First-principles data

We ran r2SCAN on Ca2Ge in Pnma (-1% biaxial strain in the (001) plane) and found that its lattice constant a is 7.581 Å, its lattice constant b is 4.792 Å, its lattice constant c is 9.085 Å, its density is 3.075 g/cm³, its mean distance to the nearest neighbour is 3.031 Å and its shortest distance from Ge to its first shell of neighbours is 2.987 Å. In the lab, Ca2Ge (Pnma) shows a = 7.734, b = 4.834, c = 9.069 Å (diffraction, on the paper's own axes).
When ZrWN2 in P4/mmm (at 1.5 GPa) is calculated with LAK, the density of states within about 0.2 eV of the Fermi level is 0.479 states/eV per atom and the mean Fermi velocity is 6.259 10⁵ m/s.
We ran PBE on GaAs (gallium arsenide) and found that its shear modulus (Hill average) is 40.63 GPa, its Young's modulus (Hill average) is 99.61 GPa, its elastic constant C11 is 98.94 GPa, its elastic constant C12 is 41.34 GPa and its elastic constant C44 is 51.17 GPa. Experiment gives it a shear modulus of 46.6 GPa, a Young's modulus of 116 GPa, a C11 of 118.77 GPa (zincblende, single crystal, 298 K, adiabatic), a C12 of 53.2 GPa and a C44 of 59.9 GPa (zincblende, single crystal, 77 K).
When HfNbCN in P4/mmm is calculated with rev-vdW-DF2, the density of states within about 0.2 eV of the Fermi level is 0.353 states/eV per atom and the mean Fermi velocity is 8.080 10⁵ m/s.
When Na2 Nb1 O6 Ta1 in R-3 is calculated with PBE (remark: doubtful), the mean electron mass is 0.48 m_e.
We ran PBE on As2 Mg4 O9 in P-3c1 (P-3c1 order with 50% unlike pairs) and found that its volume is 10.2 Å³/atom.
When anti-CdI2-type dititanium oxide (+1.5% biaxial strain in the (0001) plane) is calculated with r2SCAN+rVV10, the density of states within about 0.2 eV of the Fermi level is 0.337 states/eV per atom.
When As2 Cd4 S1 in P3m1 is calculated with PBEsol, the volume is 28.5 Å³/atom.
We ran SevenNet-0 (machine-learned potential) on K2NiF4-type strontium orthostannate in I4/mmm (+2.4% biaxial strain in the (100) plane, other dimensions held) and found that its lowest optical phonon at the zone centre (negative if imaginary) is 42.48 cm⁻¹.
We ran PBE on Ir1 Rh1 in Pmm2 and found that its volume is 14.3 Å³/atom.
When WVSn2S8 in C2/m is calculated with r2SCAN, the density of states within about 0.4 eV of the Fermi level is 0.481 states/eV per atom.
When Ga2 Ta1 V2 in P4/mbm is calculated with PBE, the lattice constant a is 6.826 Å and the lattice constant c is 3.239 Å.